Simulation summary

## titania (TiO2) (space group P6222)
DFT (PBEsol) results
remark: without LO-TO splitting
highest optical phonon frequency at Γ: 975 cm^-1
measured: TiO2 (rutile, P42/mnm): highest zone-centre phonon = 826 cm⁻¹ (Raman)

## SbAlSe2Te (space group R3m)
PBE+D3(BJ) results
calculated density: 5.694 g/cc
mean NN distance: 2.733 angstrom
cell length a: 3.949 angstrom
cell parameter along the c axis: 28.14 angstrom
average distance from the Al site to its 6 nearest neighbors: 2.719 angstrom

## rhombohedral LaAlO3 (space group R-3c), lattice parameters set to AlInO3 values
DFT (PBEsol) results
hole effective mass (harmonic mean over directions): 0.869 m_e

## zinc-blende scandium mononitride
DFT (PBEsol) results
direction-averaged optical dielectric constant: 6.751
zero-frequency electronic refractive index (directional average): 2.598
birefringence Δn (n_e − n_o): 0.000
measured: ScN (Fm-3m): electronic permittivity = 8.3 (film, spectroscopic ellipsometry), refractive index = 2.46

## germanium monosulfide (GeS), 2D sheet, in-plane uniaxial ε = -1.2%, ⊥ shortest lattice translation
PET-OMAD-S (machine-learned potential) results
remark: without LO-TO splitting
highest optical phonon frequency at Γ: 332 cm^-1

## lanthanum gadolinium oxide (LaGdO3) (space group P3m1)
PW91 results
total magnetic moment per atom: 1.40 Bohr magnetons per atom

## Cu2Mg2SiGeO8 (space group Imm2)
DFT (PBEsol) results
cell length a: 5.737 angstrom
unit-cell parameter b: 5.932 angstrom
cell parameter along the c axis: 8.058 angstrom
calculated density: 4.897 g/cc
mean NN distance: 1.808 angstrom
shortest bond length from Si to its first coordination sphere: 1.667 angstrom

## Cr3NaRb2F12 (space group R-3m)
DFT (r2SCAN) results
computed k-mesh bandgap (can be wider than the actual bandgap, values under 0.1 eV given as 0): 2.21 eV

## PdSi (space group P4/nmm)
PET-OMat-S (machine-learned potential) results
lowest q = 0 optical phonon frequency ν_opt (minus sign if imaginary): 124.1 cm^-1

## ordered Si0.5Ge0.5 (space group R-3m)
GFN1-xTB (tight binding) results
Hill shear modulus: 40.03 GPa
Hill-averaged Young's modulus: 102.6 GPa
C11: 136.9 GPa
C12: 53.15 GPa
C13: 44.70 GPa
C33: 143.9 GPa

## Ni2GeTi (space group Pmmn)
DFT (PBE) results
calculated density: 7.720 g/cc
mean NN distance: 2.505 angstrom
cell length a: 4.295 angstrom
unit-cell parameter b: 5.442 angstrom
cell parameter along the c axis: 4.378 angstrom
average distance from the Ti site to its 6 nearest neighbors: 2.562 angstrom

## ordered Hf0.25Zr0.75O2 (space group C2/m), at a pressure of 16 GPa
DFT (r2SCAN) results
conduction-band effective mass: 0.82 m_e

## Ga5InP6 (space group P3m1)
DFT (PBEsol) results
conduction-band effective mass: 0.18 m_e

## ordered AlAs0.5Sb0.5 (space group P-4m2)
DFT (r2SCAN) results
heat of formation: -0.41 eV/atom

## Al2B4N3P3 (space group Cm), (001)-plane biaxial strain: -3%, cell clamped out of plane
PBE+D3(BJ) results
near-Fermi-level density of states (DOS, window half-width ≈ 0.4 eV): 0.089 states/eV per atom
energy difference ΔE with respect to the unstrained lattice: 19.93 meV atom⁻¹
mean in-plane stress σ_∥ (positive = tensile): -8.427 GPa

## zirconium oxysulfide (ZrOS) (space group P213)
DFT (r2SCAN) results
volume: 15.6 Å³ per atom
measured: volume = 15.40 Å³/atom (diffraction)

## Nb2Ta2AsP3 (space group Cm), (010) plane strained biaxially by +1.2%
DFT (PBEsol) results
maximum first-shell bond length around niobium: 2.611 angstrom
out-of-plane strain normal to (010): -0.997 %

## wurtzite AlAs (space group P63mc)
PBE+D3(BJ) results
volume: 22.8 Å³ per atom
measured: AlAs (F-43m): volume = 22.67 Å³/atom (diffraction)

## Zr2SrBaO6 (space group Pmm2)
vdW-DF-cx results
remark: doubtful: it includes the strain energy of another functional's geometry
heat of formation: -3.60 eV/atom

## Al3NiRu2 (space group Pmmm), +2.25% uniaxial deformation along [100]
DFT (PBE) results
cell length a: 3.101 angstrom
unit-cell parameter b: 4.123 angstrom
cell parameter along the c axis: 12.41 angstrom
calculated density: 7.152 g/cc
mean NN distance: 2.548 angstrom
shortest bond length from Ru to its first coordination sphere: 2.510 angstrom

## WZrS4 (space group P-6m2), (0001) plane strained biaxially by +2%
DFT-LDA results
remark: doubtful: the average over energy may be far from the value at the Fermi level itself, and can even change the other way
near-Fermi-level density of states (DOS, window half-width ≈ 0.2 eV): 0.221 states/eV per atom

## WPI (space group P-6m2)
DFT-LDA results
near-Fermi-level density of states (DOS, window half-width ≈ 0.2 eV): 0.544 states/eV per atom
Hill shear modulus: 54.86 GPa
Hill-averaged Young's modulus: 134.5 GPa
C11: 164.3 GPa
C12: 36.35 GPa
C13: 38.15 GPa

## Zn3HgS2Se2 (space group Pmm2)
Stillinger-Weber (force field) results
Hill shear modulus: 29.94 GPa
Hill-averaged Young's modulus: 79.26 GPa
polycrystalline Poisson's ratio ν (Hill average): 0.324
longitudinal wave velocity of the polycrystalline aggregate: 4.503 km/s
aggregate shear-wave velocity V_S: 2.299 km/s
Debye temperature derived from elastic moduli: 270.9 K

## ordered Nb0.8Ta0.2N (space group I4/mmm)
DFT (PBEsol) results
near-Fermi-level density of states (DOS, window half-width ≈ 0.2 eV): 0.474 states/eV per atom

## HfSeS (space group P3m1)
HSE06@PBE results
computed energy gap: 1.55 eV

## Al3PAsSb (space group P3m1)
mBJ results
computed smallest direct gap: 1.357 eV

## cubic perovskite thallium manganese fluoride
DFT (PBE) results
maximum atom-resolved spin moment: 4.538 Bohr magnetons
measured: ordered moment = 4.9 μB (cubic perovskite, for Mn, 4.2 K, neutron diffraction)

## ZrMoCN (space group P3m1), -1.5% uniaxial strain along [0001]
DFT (r2SCAN) results
computed energy gap: 0.00 eV

## TaN (space group I41md), -1.5% biaxial strain in the (110) plane
DFT (PBE) results
energy difference ΔE with respect to the unstrained lattice: 11.71 meV atom⁻¹
mean in-plane stress σ_∥ (positive = tensile): -11.79 GPa

## SiO2 (space group P6222), +2.4% biaxial strain in the (10-10) plane
DFT (r2SCAN) results
conduction-band effective mass: 0.52 m_e
measured: SiO2 (amorphous): electron mass = 0.5 m_e (film, tunnelling effective mass, thermally grown thin oxide, Fowler-Nordheim tunnelling)

## rock-salt TiC (space group Fm-3m)
DFT-LDA results
remark: without LO-TO splitting
highest optical phonon frequency at Γ: 552 cm^-1

## Mn2Zr Laves phase
DFT (PBEsol) results
heat of formation: -0.23 eV/atom
measured: formation enthalpy = -66.6 kJ/mol (high-temperature drop calorimetry)